Simulation summary

We ran DFT-PBEsol on a two-dimensional crystal of ZnSnBr$_6$ and found that its mean in-plane stiffness (2D Young's modulus) is 19.57 N/m.
We ran DFT (LDA) on β-Si$_3$N$_4$ (input structure in space group P63/m) (remark: doubtful: it includes the strain energy of another functional's geometry) and found that its total-energy difference E − E_I-43d is -80.57 meV/atom.
When ScGaN2 (space group P3m1) is calculated with SevenNet-0 (machine-learned potential), the incompressibility is 143 GPa.
We ran DFT-r2SCAN on TaSbS$_5$ (space group I4mm) and found that its average DOS within approximately ±0.2 eV of the Fermi level is 0.443 states/eV per atom.
When HfTiO$_4$ (space group R-3m) is calculated with DFT-PBEsol, the harmonic mean of the directional hole effective masses is 0.641 m₀.
When Ti4Al2CP (space group P-3m1) is calculated with MACE-MPA-0 (machine-learned potential), the lowest Γ-point phonon frequency excluding acoustic modes (imaginary reported as negative) is 96.23 cm^-1.
We ran DFT-PBE on InAlN$_2$ (space group P-6m2) (at 8 GPa) and found that its calculated smallest valence-to-conduction band gap at the same k-point is 1.500 eV. Experimentally, Al0.5In0.5N (alloy, wurtzite, P63mc) has an optical gap of 2.56 eV (film, sputtered on sapphire, degenerate n-type 10^20-10^21 cm-3, Burstein-Moss shifted).
When Mg$_2$EuPd$_9$ (space group R-3m) is calculated with PBE+U, the a-axis lattice constant is 5.337 Å and the unit cell dimension c is 26.31 Å.
We ran DFT-PBE on alpha-quartz GeO2 (space group P3221) and found that its second-order elastic constant C$_{33}$ is 100.3 GPa, its second-order elastic constant C$_{44}$ is 32.19 GPa, its ν (Hill average) is 0.243, its isotropic aggregate V$_P$ is 4.257 km s⁻¹, its speed of sound (shear waves, polycrystal) is 2.480 km s⁻¹ and its θ$_D$^el is 338.5 K. Experiment gives GeO2 (P3221) a C33 of 118.8 GPa (single crystal, Brillouin scattering), a C44 of 38.6 GPa (single crystal, Brillouin scattering), a longitudinal speed of sound of 4.1 km/s (α-quartz, polycrystal) and a transverse speed of sound of 2.55 km/s (α-quartz, polycrystal). Experiment gives GeO2 (amorphous) a Debye temperature of 309 K (low-temperature limit). Experiment gives GeO2 (amorphous, vitreous) a Poisson's ratio of 0.197 (298 K).
We ran PBE+D3(BJ) on AlS (space group P6$_3$mc) and found that its ε(0) is 7.9.
We ran DFT-PBE on RuNiAl2 (space group P4/mmm) (+1.6% biaxial strain in the (001) plane) and found that its average DOS within approximately ±0.2 eV of the Fermi level is 0.346 states/eV per atom, its average electron speed at the Fermi level is 5.349 10⁵ m/s, its strain energy E$_s$ is 6.243 meV/atom and its ⟨σ$_∥$⟩ (tension positive) is 4.934 GPa.
When ThCoPb (space group P-62m) is calculated with DFT-PBEsol, the average DOS within approximately ±0.2 eV of the Fermi level is 0.358 states/eV per atom.
When Hf$_3$W$_3$Ga$_2$ (space group R32) (+1.5% (0001) biaxial strain) is calculated with DFT-PBE, the calculated bandgap energy is 0.00 eV.
When Sc$_3$InAl$_2$N$_6$ (space group C2) ([001] axis strained uniaxially by -2%) is calculated with DFT-r2SCAN, the harmonic mean of the directional hole effective masses is 0.541 m₀, the strain energy E$_s$ is 5.457 meV/atom and the uniaxial stress (+ tensile, − compressive) is -8.191 GPa.
We ran HSE06@PBE on a sheet of HfSSe and found that its calculated bandgap energy is 1.55 eV.
When ScAlN$_2$ (space group P3m1) ([0001] axis strained uniaxially by -0.75%) is calculated with LAK, the calculated bandgap energy is 3.86 eV.
When LiPbTiH$_6$ (space group I-4m2) is calculated with DFT-PBE, the volume is 11.6 Å³ per atom.
When CsGa$_7$ (space group R-3m) (under uniaxial strain of +2% in the [0001] direction, other dimensions fixed) is calculated with DFT-r2SCAN, the average DOS within approximately ±0.4 eV of the Fermi level is 0.192 states/eV per atom, the strain energy E$_s$ is 1.980 meV/atom and the uniaxial stress (+ tensile, − compressive) is 1.673 GPa.
When Cu$_2$AuAl (space group Fm-3m) (at 7.5 GPa) is calculated with DFT-PBE, the volume is 13.5 Å³ per atom.
When Ga$_5$InP$_6$ (space group P3m1) is calculated with PET-OMat-S (machine-learned potential), the formation energy from the elements is -0.37 eV per atom.
When Zr$_3$CN$_2$ (space group P-3m1) is calculated with MACE-MPA-0 (machine-learned potential), the formation energy from the elements is -1.50 eV per atom.
When MnFe$_2$CoNi$_8$ (space group Pmm2) ([010] axis strained uniaxially by -2.4%) is calculated with DFT-PBE, the average DOS within approximately ±0.4 eV of the Fermi level is 0.854 states/eV per atom, the spin polarization near the Fermi level is -39.07 %, the largest atomic spin magnetic moment is 3.279 μB, the strain energy E$_s$ is 3.555 meV/atom and the uniaxial stress (+ tensile, − compressive) is -3.934 GPa.
When δ-WN (space group P-6m2) is calculated with DFT (LDA), the average DOS within approximately ±0.2 eV of the Fermi level is 0.483 states/eV per atom.
We ran LAK on TaNbS4 (space group P-6m2) (remark: doubtful: it includes the strain energy of another functional's geometry) and found that its formation energy from the elements is -1.15 eV per atom.
We ran MACE-MPA-0 (machine-learned potential) on Hf$_3$NbO$_8$ (space group P4/mmm) (remark: without LO-TO splitting) and found that its maximum zone-center phonon frequency (no LO-TO splitting) is 682 cm^-1.
We ran rev-vdW-DF2 on h-BN (space group P63/mmc) (+3% uniaxial strain along [1-100], other dimensions held) and found that its mean distance to the closest neighbouring atom is 1.464 Å, its minimum first-shell distance around N is 1.464 Å and its distance from N to its farthest first-shell neighbor is 1.486 Å.
When ZrNiAl (space group P-62m) (-4.5% biaxial strain in the (0001) plane) is calculated with DFT-PBEsol (remark: doubtful), the strain energy E$_s$ is 9.261 meV/atom.
We ran PBE+D3(BJ) on Mg$_4$H$_2$O$_5$ (space group P-3m1) ([1-100] axis strained uniaxially by +1%) and found that its strain energy E$_s$ is 0.612 meV/atom and its uniaxial stress (+ tensile, − compressive) is 2.319 GPa.
When Ga$_2$CS (space group R3m) is calculated with DFT-PBE, the harmonic mean of the directional hole effective masses is 0.285 m₀.
When TiGeO$_4$ (space group F-43m) (at 6 GPa) is calculated with rigid-ion Morse (force field), the lowest Γ-point phonon frequency excluding acoustic modes (imaginary reported as negative) is -110.7 cm^-1.
When PbCd2SSe2 (space group P-3m1) is calculated with DFT-PBE (remark: without LO-TO splitting), the maximum zone-center phonon frequency (no LO-TO splitting) is 201 cm^-1.
When a two-dimensional crystal of SnCdSSe (with the lattice vectors of SnGeSSe) is calculated with DFT-PBE, the ionization potential (IP) is 4.00 eV.